| Formula | Symmetry | Method | Cell volume per atom [A^3/atom] | measured |
|---|---|---|---|---|
| Zr2ON2 | Ibca | r2SCAN+rVV10 | 13 | - |
| SrCu9Zn2 | I41/amd | r²SCAN | 14 | - |
| Mg2VO3 | Immm | r2SCAN+U | 10 | - |
| Ba3Au2Sn3 | Cmcm | GGA-PBEsol | 30 | - |
| Na2BeSnS4 | I-4 | HSE | 23 | - |
| AgBi3S5 | C2/m | r2SCAN+rVV10 | 24 | volume 24.56 Å³/atom (293 K, diffraction) |
| Al4GeSb2Te | I-42m | r2SCAN+rVV10 | 28 | - |
| BiInTe2 | R-3m | r2SCAN+rVV10 | 33 | - |